With PET-OMat-S (machine-learned potential), we obtain for Cu2ZnSnS4 (I-4) (-2.4% biaxial strain in the (001) plane) a strain energy E_s of 5.835 meV atom⁻¹ and a direction-averaged in-plane stress σ_ip (positive for tension) of -1.941 GPa.
Calculations on NiAs-type manganese selenide (under biaxial strain of -1% in the (0001) plane) with DFT-PBE yield a largest atomic spin magnetic moment of 3.917 μ_B, a strain energy E_s of 1.687 meV atom⁻¹ and a direction-averaged in-plane stress σ_ip (positive for tension) of -1.105 GPa.
Calculations on Al1 As1 Ga1 Sb1 (R3m, No. 160) with SevenNet-l3i5 (machine-learned potential) (remark: without LO-TO splitting) yield a highest-frequency Γ mode without LO–TO splitting of 293 cm⁻¹.
Calculations on Re2 S3 Te1 (P3m1, No. 156) with rVV10 yield a density of states within about 0.2 eV of the Fermi energy of 0.768 states/eV per atom, a spin polarization near E_F of 9.74 % and a largest atomic spin magnetic moment of 0.312 μ_B.
With DFT-PBEsol, we obtain for wurtzite cadmium selenide (P6₃mc, No. 186) (+3% uniaxial deformation along [0001]) a cell volume per atom of 28.3 Å3/atom. In experiments on unstrained CdSe (P63mc), the volume is 28.05 Å³/atom (diffraction).
With DFT-HSE06, we obtain for a sheet of MoSe2 a conduction band minimum below the vacuum level of 3.64 eV.
With DFT-PBEsol, we obtain for Mo1 Nb1 O8 Ti2 (C2/m, No. 12) (under biaxial strain of -3% in the (010) plane) a cell volume per atom of 10.6 Å3/atom.
Calculations on Ga8 P7 Sb1 (Cm, No. 8) (+1.5% uniaxial deformation along [010]) with HSE06@PBE yield a calculated minimum direct energy gap of 0.973 eV.
With GW (G₀W₀@PBE), we obtain for stishovite (SiO2) (P42/mnm) a calculated VBM–CBM gap of 7.53 eV. As measured, it has an optical gap of 8.75 eV (single crystal, 290 K, optical absorption threshold).
Calculations on Hf2 Mo1 N3 (Immm, No. 71) with DFT-r2SCAN (remark: doubtful: it includes the strain energy of another functional's geometry) yield an E_f of -1.38 eV per atom.
With DFT-r2SCAN, we obtain for F2 Fe1 O2 Sb1 (C2/c, No. 15) (pressure: 2 GPa) a magnetic moment of 0.00 μB per atom.
With DFT (LDA), we obtain for Br2 Cs1 F2 Rb3 (I4/mmm, No. 139) (remark: without LO-TO splitting) a highest-frequency Γ mode without LO–TO splitting of 161 cm⁻¹.
With DFT-PBEsol, we obtain for Fe2Pt2PdNi3 (Pmm2) (-4.5% uniaxial strain along [001], other dimensions held) a density of states within about 0.2 eV of the Fermi energy of 0.881 states/eV per atom, a spin polarization near E_F of -57.02 %, a largest atomic spin magnetic moment of 2.976 μ_B, a strain energy E_s of 27.01 meV atom⁻¹ and a uniaxial stress (tension positive) of -15.72 GPa.
Calculations on Fe2Co (Fmmm) (+1.5% biaxial strain in the (010) plane) with DFT-PBEsol yield a cell volume per atom of 11.2 Å3/atom.
Calculations on K1 O2 Sc1 (R3̄m, No. 166) with PET-MAD-S 1.6 (machine-learned potential) yield a lowest optical phonon frequency at Γ (imaginary shown as negative) of 122.0 cm⁻¹.
Calculations on Fe1 Mg1 O4 V1 (Cmcm, No. 63) with DFT-r2SCAN yield a magnetic moment of 0.00 μB per atom.